MoNbAs₃ [C2/m, no. 12]
functional: r2SCAN meta-GGA
cell length a: 13.95 Å
b: 3.305 Å
c: 10.05 Å

Ba₄SrZn₅ [P4/mmm, no. 123], (101) surface, film 11.6 angstroms in thickness
functional: r2SCAN meta-GGA
surface energy σ: 0.6 J/m^2

LiAgGa₂Se₄ [I4̄, no. 82]
functional: HSE06 hybrid DFT
calculated largest E_g near the Fermi energy: 2.331 eV
calculated occupied-unoccupied gap: 2.331 eV
observed: Li0.5Ag0.5GaSe2 (alloy, I-42d): band gap = 2.2 eV

Pd₈Si₂S [P1̄, no. 2]
functional: r2SCAN meta-GGA
electronic DOS in a window of about ±0.4 eV centered on the Fermi energy: 0.391 states/eV per atom

Fe₃Pt₄PdNi₄ [Pm, no. 6]
functional: HSE06 hybrid DFT
electronic DOS in a window of about ±0.4 eV centered on the Fermi energy: 0.283 states/eV per atom
spin polarization P close to the Fermi level: -29.12 %
largest on-site spin moment: 3.694 μ_B

FrRb₂Br₃ [P3̄m1, no. 164], (101̄0) surface, film 17.1 angstroms in thickness
functional: DFT (PBEsol)
surface energy σ: 0.3 J/m^2

perovskite zinc metagermanate [Pnma, no. 62], P substituting for Zn (PZn), sublattice concentration 1/8
functional: MACE-MPA-0 (machine-learned potential)
energy of substitution: 1.6 eV

Cs₂RbAg₃As₂ [R3̄m, no. 166]
functional: PET-MAD-S 1.6+D3(BJ) (machine-learned potential)
polycrystalline shear modulus in the Voigt-Reuss-Hill approximation: 5.53 GPa
VRH Young's modulus: 15.32 GPa
C11: 34.12 GPa
C12: 14.17 GPa
C13: 15.10 GPa
C33: 45.84 GPa

HfSn₂GeO₈ [Cmmm, no. 65]
functional: AM05
calculated largest E_g near the Fermi energy: 1.831 eV
calculated occupied-unoccupied gap: 1.831 eV

HgPtCl6 [C2/m]
functional: vdW-DF2
conduction-band effective mass: 2.11 m_e

CoAl₃ [Cmcm, no. 63], neutral Al on the Co site (AlCo), supercell of 24 atoms
functional: HISS
electronic DOS in a window of about ±0.4 eV centered on the Fermi energy: 0.232 states/eV per atom

Zn₈SeTe₇ [Pmm2, no. 25], Cu substituting for Zn (CuZn) (site 5 of 6), sublattice concentration 1/16
functional: DFT (PBEsol)
energy of substitution: 1.1 eV

Sc2Co3Si [P63/mmc], (10-10) surface, 8.6 Å film
functional: HSE06 hybrid DFT
remark: doubtful: it includes the strain energy of another functional's geometry
surface energy σ: 0.9 J/m^2

TiIrO₄, film with its surfaces parallel to the (110) planes, ~9 Å thick ({100} of the parent tetragonal lattice)
functional: HSE12s
remark: doubtful
electron affinity (EA): 7.2 eV

kotulskite (palladium monotelluride) [P6₃/mmc, no. 194], neutral Te on the Pd site (TePd), supercell of 32 atoms
functional: r2SCAN meta-GGA
electronic DOS in a window of about ±0.4 eV centered on the Fermi energy: 0.510 states/eV per atom

Ti₅Ge₃O [P6₃/mcm, no. 193]
functional: mBEEF
electronic DOS in a window of about ±0.4 eV centered on the Fermi energy: 0.537 states/eV per atom

Ca3Ni4Cu4 [I-42m], Ag substituting for Cu, 1 in 12
functional: HSE06 hybrid DFT
remark: doubtful: it includes the strain energy of another functional's geometry
energy of substitution: 0.1 eV

SrCa2Au3 [P4/mmm]
functional: r2SCAN meta-GGA
cell length a: 3.673 Å
c: 10.98 Å
D_calc: 8.503 g cm⁻³
mean nearest-neighbour distance: 3.139 Å
minimum interatomic distance: 3.098 Å

Al₂AsSb [R3̄m, no. 166], (010) surface, film 7.6 angstroms in thickness
functional: BEEF-vdW
work function Φ: 4.8 eV

Ru₄Pt₃ [I4/mmm, no. 139], (110) surface, film 9.5 angstroms in thickness
functional: HSE06 hybrid DFT
remark: doubtful: it includes the strain energy of another functional's geometry
surface energy σ: 2.9 J/m^2

SrNb₂V₂O₁₁ [Cm, no. 8], Ta substituting for vanadium (Ta_V) (site 1 of 2), sublattice concentration 1/4
functional: HSE06 hybrid DFT
cell length a: 9.459 Å
b: 5.611 Å
c: 9.574 Å
mean dopant–neighbour distance over the 4 closest atoms: 1.838 Å
relative change in mean atomic volume: 1.429 %

Nb₃WMo₄ [P4/mmm, no. 123]
functional: r²SCAN+SOC
remark: doubtful: it includes the strain energy of another functional's geometry
heat of formation: -0.1 eV atom⁻¹

SiBiTe₃, Pb substituting for Bi (PbBi) in a sheet, sublattice concentration 1/6
functional: DFT-LDA
remark: doubtful
M_tot per cell: 0.000 μ_B
largest on-site spin moment: 0.000 μ_B

TiZnBi [I4/mmm, no. 139]
functional: PET-OMat-S (machine-learned potential)
incompressibility: 61 GPa